DFT results

Compound, Space group, System, Method, Remark, Result, measured
Ge2Nb3C3Sn2, #160, -, DFT-LDA, -, density of states within about 0.2 eV of the Fermi energy 0.685 states/eV per atom, -
B20 RuGe, -, -, HSE06 hybrid DFT, -, calculated band-gap energy 0.60 eV, "band gap = 0.15 eV (B20 cubic, ceramic, electrical resistivity)"
SiC, P-6m2, -, r2SCAN meta-GGA, doubtful: it includes the strain energy of another functional's geometry, ΔEf 1.12 eV atom⁻¹, "SiC (cubic, beta, F-43m): formation enthalpy = -65.3 kJ/mol (298.15 K)"
PbSiGe2, #156, +3.6% shear strain between [11-20] and [1-100], DFT (PBEsol), -, E(ε) − E(0) 3.050 meV atom⁻¹; shear stress σs 1.069 GPa; average band velocity magnitude at EF 3.786 10⁵ m/s, -
ordered Sn0.5Ge0.5, #8, +1% biaxial strain in the (001) plane, PBEsol+SOC, -, density of states within about 0.2 eV of the Fermi energy 0.446 states/eV per atom, -
alpha-quartz SiO2, P3221, -, non-SCC DFTB (tight binding), -, mean atomic volume 12.3 Å^3/atom, volume = 12.57 Å³/atom (diffraction)
Cu3LiO2, #166, -, DFT (PBEsol), -, lowest zone-center optical phonon frequency (negative if imaginary) 67.57 cm^-1, -
Ti3Lu4O12, #148, -2% biaxial strain in the (0001) plane, DFT (PBEsol), -, E(ε) − E(0) 11.77 meV atom⁻¹; half-trace of the in-plane stress tensor (compression negative) -8.360 GPa, -
NbW2Si6, C222, -, r2SCAN meta-GGA, -, density of states within about 0.2 eV of the Fermi energy 0.230 states/eV per atom, -
TeSe5, #5, +1% biaxial strain in the (010) plane, DFT (PBEsol), -, length of lattice vector a 12.77 Å; b-axis length 4.030 Å; c-axis lattice parameter 7.182 Å; mass per unit volume 5.641 g/cm3; mean NN distance 2.489 Å; shortest bond length from Se to its first coordination sphere 2.441 Å, -
PtLi2C2, #164, -, r2SCAN meta-GGA, doubtful: the gap is so narrow that the bands may be crossed or inverted, calculated band-gap energy 0.05 eV, -
FeCr2S2Se2, C2/m, -, revPBE, -, calculated band-gap energy 0.00 eV, -
rock-salt CdTe, Fm-3m, -, DFT (PBEsol), -, mean atomic volume 26.9 Å^3/atom, CdTe (F-43m): volume = 34.01 Å³/atom (diffraction)
CrWO6, #123, -, MACE-MPA-0 (machine-learned potential), -, lowest zone-center optical phonon frequency (negative if imaginary) -455.5 cm^-1, -
ordered AlAs0.5Sb0.5, #160, -, LAK, -, hole effective mass (harmonic mean over directions) 0.227 m_e, -
CuLaOS, #129, -3% uniaxial strain along [110], DFT (PBEsol), -, E(ε) − E(0) 6.138 meV atom⁻¹; uniaxial stress σ (positive in tension) -4.019 GPa, -
ordered Sc0.75Ga0.25N, #123, on the lattice of Sc3InN4, DFT (PBEsol), -, B0 158 GPa, -
ordered Ba0.75Sr0.25MoO4, #1, -0.75% biaxial strain in the (010) plane, r2SCAN meta-GGA, doubtful, hole effective mass (harmonic mean over directions) 3.258 m_e, -
Fe6ZrSi6, #191, -, DFT (PBE), not the ground state, ΔEf -0.49 eV atom⁻¹, -
Nb2O5, #55, -, DFT (PBEsol), doubtful, hole effective mass (harmonic mean over directions) 4.729 m_e, -
Si, -, -, revTPSS, -, mean atomic volume 20.1 Å^3/atom, "volume = 20.02 Å³/atom (298 K, diffraction)"
Hf2S3O, #4, -2.4% biaxial strain in the (001) plane, PET-MAD-S 1.6 (machine-learned potential), -, mean atomic volume 18.2 Å^3/atom, -
PdTiCu2, #123, on the lattice of Cu2ZrPd, DFT (PBEsol), -, mean NN distance 2.683 Å; avg. NN distance at the Ti site (14 neighbors) 2.860 Å, -
Sn3S5Se, #156, -1.5% uniaxial strain along [0001], PBE+D3(BJ), -, me* 0.35 m_e, -